First-principles data

Task: estimate the HSE06, as a correction to r²SCAN+rVV10 result for a (010) slab of As<sub>2</sub>S<sub>3</sub> (space group P2<sub>1</sub>/c).
Answer: HSE06 ionization potential of the most stable surface 6.13 eV and HSE06 electron affinity 3.62 eV

Task: estimate the r2SCAN result for SnPbCo<sub>2</sub>W<sub>2</sub>Ta<sub>2</sub> (space group I4/mmm).
Answer: average volume per atom 18.0 A^3/atom

Task: estimate the r2SCAN result for Fe<sub>4</sub>MnAs<sub>4</sub> (space group I4/m).
Answer: average volume per atom 14.8 A^3/atom

Q: What does r2SCAN give for HfPo<sub>2</sub>O<sub>6</sub> (space group P4<sub>2</sub>/mnm)?
A: The formation energy from the elements is -1.91 eV per atom.

Q: What does r2SCAN give for sillimanite (Al<sub>2</sub>SiO<sub>5</sub>)?
A: The density is 3.24 g/cm³, the energy above the lowest-energy combination of other phases is -1 meV per atom and the cohesion energy is 6.46 eV per atom.
As measured, Al2SiO5 (Pnma) has a density of 3.25 g/cm³ (sillimanite, 293 K).

Q: What does r²SCAN+U+rVV10 give for Sr<sub>3</sub>CuO<sub>6</sub> (space group P2<sub>1</sub>/c)?
A: The calculated min. direct gap is 1.84 eV.

Q: What does r2SCAN give for Ti<sub>8</sub>Zr<sub>4</sub>Sc<sub>8</sub>N<sub>19</sub> (space group R-3m)?
A: The density is 5.32 g/cm³, the energy above the lowest-energy combination of other phases is 47 meV per atom, the cohesion energy is 6.70 eV per atom and the density of states at the Fermi energy is 0.33 per eV per atom.

Q: What does r²SCAN+rVV10 give for 4H-SiC?
A: The average volume per atom is 10.3 A^3/atom.
In experiments on SiC (R3m), the volume is 10.33 Å³/atom (diffraction).

Task: estimate the r2SCAN result for Hg<sub>2</sub>Ba<sub>2</sub>NaCsTe<sub>2</sub>Se<sub>2</sub>F<sub>2</sub> (space group C2/m).
Answer: average volume per atom 31.2 A^3/atom

Q: What does r²SCANh give for NbSb31O48 (space group P1) (remark: the magnetic order is undecided)?
A: The magnetization M is 0.03 μ_B/atom.

Task: estimate the r²SCAN+rVV10 result for MgHg4Te5 (space group I-4m2).
Answer: formation energy from the elements -0.33 eV per atom

Task: estimate the PBEsol result for CuLa<sub>5</sub>Sb<sub>3</sub> (space group P6<sub>3</sub>/mcm).
Answer: density 7.22 g/cm³, energy above the lowest-energy combination of other phases 21 meV per atom and density of states at the Fermi energy 1.16 per eV per atom

Task: estimate the r2SCAN result for Ga<sub>2</sub>ZnO<sub>4</sub> spinel.
Answer: bulk modulus B<sub>0</sub> 198 GPa
When it is measured, the bulk modulus is 233 GPa (spinel).

Q: What does r2SCAN give for a (100) slab of CoCaSi<sub>2</sub> (space group P2<sub>1</sub>/m) (spin polarisation off)?
A: The surface energy γ is 1.11 J/m2.

Task: estimate the r²SCAN+rVV10 result for a (10-14) slab of MgCa<sub>2</sub>Te<sub>3</sub> (space group P6<sub>3</sub>/mmc).
Answer: surface energy γ 0.66 J/m2

Task: estimate the PBEsol result for Hf<sub>2</sub>RbN<sub>3</sub> (space group P-3m1).
Answer: shear modulus of elasticity 84 GPa and Young's modulus 211 GPa

Q: What does r2SCAN give for a (010) slab of Cd<sub>7</sub>Hg<sub>8</sub>CuO<sub>16</sub> (space group C2/m)?
A: The surface energy γ is 0.76 J/m2.

Q: What does HSE06 give for SnNaOF<sub>3</sub> (space group P2<sub>1</sub>/c)?
A: The average volume per atom is 13.9 A^3/atom.

Task: estimate the r2SCAN result for PtNiFe (space group Cmmm).
Answer: shear modulus of elasticity 85 GPa and Young's modulus 225 GPa

Task: estimate the a calculation of effective masses (r²SCAN on HSE06's structure, without spin-orbit coupling) result for magnetoplumbite-type Ga<sub>12</sub>SrO<sub>19</sub>.
Answer: abs(E<sub>c</sub>↑ − E<sub>c</sub>↓) 0.00 eV, interband spacing to the next-higher band at the electron band edge 0.55 eV, minimum splitting between the top two valence bands near the VBM 0.00 eV, smallest principal effective mass of holes 1.98 m₀, splitting between the spin-up and spin-down valence band maxima 0.00 eV and splitting between the top two valence bands at the VBM 0.01 eV

Task: estimate the r2SCAN result for Al<sub>4</sub>CuBiAg<sub>2</sub>O<sub>12</sub> (space group Immm).
Answer: shear modulus of elasticity 136 GPa and Young's modulus 338 GPa

Q: What does r2SCAN give for the (20-1) surface of Na12Nb4O15(O2) (space group Cm)?
A: The surface energy γ is 0.53 J/m2.

Task: estimate the r2SCAN result for PtPd<sub>2</sub>Ti<sub>2</sub> (space group Cmcm).
Answer: density 10.89 g/cm³, energy above the lowest-energy combination of other phases 2 meV per atom, cohesion energy 5.44 eV per atom and density of states at the Fermi energy 0.60 per eV per atom

Task: estimate the r²SCAN+rVV10 result for Ge2SeS3 (space group P42/nmc).
Answer: magnetization M 0.00 μ_B/atom

Task: estimate the optB86b-vdW result for Nb<sub>3</sub>Si<sub>2</sub>Se<sub>4</sub>S<sub>2</sub>F<sub>6</sub> (space group P3).
Answer: formation energy from the elements -1.90 eV per atom

Q: What does r²SCAN+rVV10 give for CsSe3S3 (space group P-1)?
A: The energy above the lowest-energy combination of other phases is 35 meV per atom.

Task: estimate the r2SCAN result for a (203) slab of Ga<sub>2</sub>CoLa<sub>3</sub> (space group P4/mmm).
Answer: WF 2.93 eV

Q: What does r2SCAN give for MoCd<sub>3</sub>N<sub>4</sub> (space group I-42m)?
A: The density is 6.69 g/cm³, the energy above the lowest-energy combination of other phases is 132 meV per atom and the cohesion energy is 3.53 eV per atom.

Q: What does PBEsol give for HfThC<sub>2</sub> (space group R-3m)?
A: The density is 11.83 g/cm³, the energy above the lowest-energy combination of other phases is 165 meV per atom and the density of states at the Fermi energy is 0.22 per eV per atom.

Task: estimate the HSE06+D3 result for Ba2Ca2Cu2Ga2O6SeS (space group P21/m).
Answer: formation energy from the elements -2.15 eV per atom

Task: estimate the r2SCAN result for a (210) slab of AlMo<sub>2</sub>B<sub>2</sub> (space group P4/mbm).
Answer: surface energy γ 2.65 J/m2

Q: What does r²SCAN+rVV10 give for Nb<sub>2</sub>SnInS<sub>4</sub> (space group Pmm2)?
A: The magnetization M is 0.00 μ_B/atom.